[MACE-MPA-0 (machine-learned potential)] Ba2CuAl2 [#166] (remark: without LO-TO splitting): top zone-centre optical mode = 264 cm^-1
[SevenNet-l3i5 (machine-learned potential)] RbAgF2 [#166] (remark: without LO-TO splitting): top zone-centre optical mode = 458 cm^-1
[GGA-PBEsol] PbHgSTe [#25] (remark: doubtful: it relaxed to a cell whose proportions differ from the given one's by over 8%; without LO-TO splitting): top zone-centre optical mode = 223 cm^-1
[GGA-PBEsol] Mg3Au2Cu [#65] (remark: without LO-TO splitting): top zone-centre optical mode = 285 cm^-1
[PET-OMAD-S+D3(BJ) (machine-learned potential)] GeGaAsTe [#156] (remark: doubtful: it relaxed to a cell whose proportions differ from the given one's by over 8%; without LO-TO splitting): top zone-centre optical mode = 298 cm^-1
[r²SCAN] AgBS2 [#12], in the AgBSe2 lattice (remark: without LO-TO splitting): top zone-centre optical mode = 682 cm^-1
[HSE] antiperovskite Sc3InN, under uniaxial strain of -2% in the [111] direction (remark: without LO-TO splitting): top zone-centre optical mode = 491 cm^-1
[PET-OMat-S (machine-learned potential)] TiNi6Si4 [#187] (remark: without LO-TO splitting): top zone-centre optical mode = 442 cm^-1
[GGA-PBEsol] SrAu5 [F-43m] (remark: without LO-TO splitting): top zone-centre optical mode = 210 cm^-1
[r²SCAN] CrSnO2 [#194], (11-20)-plane biaxial strain: +0.75% (remark: without LO-TO splitting): top zone-centre optical mode = 579 cm^-1
[PBEsol+D3(BJ)] elemental nitrogen [#194], at 1.5 gigapascals (remark: without LO-TO splitting): top zone-centre optical mode = 2375 cm^-1; vs experimental value: N2 (Pa-3) at ambient pressure: highest zone-centre phonon 2328 cm⁻¹ (Raman)
[PET-MAD-S 1.6+D3(BJ) (machine-learned potential)] LaSc2F3At6 [Cm] (remark: without LO-TO splitting): top zone-centre optical mode = 281 cm^-1
[GGA-PBEsol] ordered Ba0.5Ca0.5As6 [#6] (remark: without LO-TO splitting): top zone-centre optical mode = 224 cm^-1
[rVV10] ordered Hf3Te0.5Se1.5 [#38], (001)-plane biaxial strain: +1% (remark: without LO-TO splitting): top zone-centre optical mode = 188 cm^-1
[r²SCAN] TaPd [P4/nmm], -0.8% uniaxial strain along [100] (remark: without LO-TO splitting): top zone-centre optical mode = 197 cm^-1
[MACE-MPA-0 (machine-learned potential)] Pd7Li [#225] (remark: without LO-TO splitting): top zone-centre optical mode = 284 cm^-1